Crystal & Space group & Theory & Result & experiment \\
\hline
BaPt & Cmcm & GGA-PBE & net magnetic moment μ 0.00 μB per atom & - \\
SrFe$_2$O$_2$S$_2$ & P-3m1 & r²SCAN & net magnetic moment μ 0.00 μB per atom & - \\
chromium(II) fluoride & Pbcn & r2SCAN+U+rVV10 & mass density 4.00 g/cm³; formation energy ΔE$_{cp}$ relative to the most competing phases 27 meV atom⁻¹ & CrF2 (monoclinic, P21/c): density 3.79 g/cm³ \\
Cs$_2$Ge$_2$I$_3$Br$_3$ & R3m & HSE & calculated min. direct gap 1.35 eV & - \\
LiCo2Sb3As3 & R-3 & GGA-PBE & calculated bandgap energy 0.00 eV & - \\
LiBe2AlS4 & Pmn21 & DD-r2SCANH & DD-r2SCANH minimum direct gap minus fundamental gap 0.21 eV & - \\
Ti$_2$Ta$_7$Ir$_{11}$ & P4/mmm & GGA-PBE & volume 15.7 Å3/atom & - \\
YbNi4Au & F-43m & the Hubbard-I limit (on PBEsol, with multiplets scaled to measurement) & Hubbard-I f-ion valence 3; energy to transfer an electron from the valence band to the f shell (Hubbard-I) 1.4 eV & - \\